Simulation summary

Cu3In2AlO6 [P-3m1] was studied in r2SCAN, where its calculated E_gap equals 0.83 eV.
3R-moly disulfide was studied in GW (G0W0 from PBE), where its calculated E_gap equals 1.14 eV.
Within GW (G0W0 from PBE), 2H-molybdenum(IV) telluride [P6₃/mmc] (1 GPa) is found to have a calculated E_gap of 0.89 eV. In experiments on MoTe2 (2H hexagonal, P63/mmc) at ambient pressure, the band gap is 0.83 eV.
Within HSE06, LiInTe2 [R3m] is found to have a calculated E_gap of 0.65 eV. When LiInTe2 (tetragonal, I-42d) is measured, the band gap is 1.5 eV (direct).
Within HSE06@PBE, a two-dimensional structure of zirconium disulphide is found to have a calculated E_gap of 2.11 eV.
cubic Co₃N₄ [Fd3̄m] (cell parameters taken from Co₃O₄) was studied in PBE (remark: doubtful), where its calculated E_gap equals 0.00 eV.
Within GW (G0W0 from PBE), zincblende cadmium monosulfide ((111) plane strained biaxially by -3%) is found to have a calculated E_gap of 1.75 eV. When unstrained CdS (cubic, F-43m) is measured, the band gap is 2.5 eV (298 K).
trigonal germanium carbide [P3m1] ((0001) plane strained biaxially by -1.5%) was studied in HSE06@PBE, where its calculated E_gap equals 2.63 eV.
YLuO3 [P3m1] was studied in GW (G0W0 from PBE) (remark: doubtful: the result may have an error that comes from the set-up or the analysis), where its calculated E_gap equals 4.44 eV.
Within GW (G0W0 from PBE), 2H-carborundum is found to have a calculated E_gap of 3.08 eV. Experimentally, it has a band gap of 3.3 eV (2H, indirect).
ZnSnO3 [R3c] was studied in LDA, where its calculated E_gap equals 0.99 eV. In experiments on ZnSnO3 (R3c), the band gap is 3.4 eV.
trigonal ordered ReS₁.₅Te₀.₅ [P3m1] (cell parameters taken from Nb₂S₃Te) was studied in PBE+D3(BJ), where its calculated E_gap equals 0.00 eV.
Within GW (G0W0 from PBE), NaLi5P2 [P3m1] is found to have a calculated E_gap of 1.69 eV.
Within r2SCAN, Ga3Ge2 [P4/mbm] is found to have a calculated E_gap of 0.00 eV.
Within HSE06, orthorhombic iron diselenide (+3% uniaxial deformation along [001]) (remark: doubtful) is found to have a calculated E_gap of 1.79 eV. Experimentally, unstrained FeSe2 (Pnnm) has a band gap of 0.9 eV.
Within RPBE, orthorhombic MnFeF₄ [Cmmm] is found to have a calculated E_gap of 0.28 eV.
TiReS2Se2 [P3m1] was studied in PBE, where its calculated E_gap equals 0.00 eV.
Within HSE06@PBE, InAl2GaPAs3 [Pm] (+1.5% biaxial strain in the (001) plane) is found to have a calculated E_gap of 1.71 eV.
Within PBE+D3(BJ), SnPb2Ge3 [I-4m2] is found to have a calculated E_gap of 0.00 eV.
Sn3Si3N8 [P-6] was studied in HSE06@PBE, where its calculated E_gap equals 2.73 eV.
monoclinic SiTeBr₂ [C2/m] was studied in rVV10, where its calculated E_gap equals 0.00 eV.
tetragonal ordered Hf₀.₂₅Zr₀.₅Ti₀.₂₅O₂ [I4̄2m] (+1.5% uniaxial deformation along [100]) was studied in PBE, where its calculated E_gap equals 3.40 eV.
rhombohedral Cd₃Hg₄S₄Se₃ [R3m] was studied in r2SCAN+rVV10, where its calculated E_gap equals 0.00 eV.
Within PBEsol, orthorhombic Ga₅N₂Sb₃ [Imm2] (3 GPa) is found to have a calculated E_gap of 0.00 eV.
Within PBE, Pb2ZrTiO6 [Amm2] (-0.75% biaxial strain in the (001) plane) is found to have a calculated E_gap of 2.34 eV.
hexagonal lithium hydride [P6₃/mmc] was studied in GW (G0W0 from PBEsol), where its calculated E_gap equals 3.56 eV.
Ge2HfN4 [R3m] was studied in revPBE, where its calculated E_gap equals 1.03 eV.
Within GW (G0W0 from PBE), cubic plumbous fluoride is found to have a calculated E_gap of 6.18 eV. In the lab, it shows a band gap of 5.84 eV (298 K, reflectance).
A sheet of Bi2S3 was studied in PBE+D3(BJ), where its calculated E_gap equals 1.12 eV.
Within r2SCAN+D3(BJ), CuSe2O5 [C2/c] (-1.5% biaxial strain in the (010) plane) (remark: not the ground state) is found to have a calculated E_gap of 0.85 eV.
Within GFN1-xTB (tight binding), Ge7Sn [P3m1] (+1% biaxial strain in the (0001) plane) is found to have a calculated E_gap of 0.00 eV. Experimentally, Ge7Sn (alloy, Fd-3m) has a band gap of 0.44 eV (film, 295 K, micro-photoluminescence peak of the direct band-edge emission).
trigonal ordered MoS₀.₅Se₁.₅ [P3m1] was studied in LDA, where its calculated E_gap equals 0.61 eV.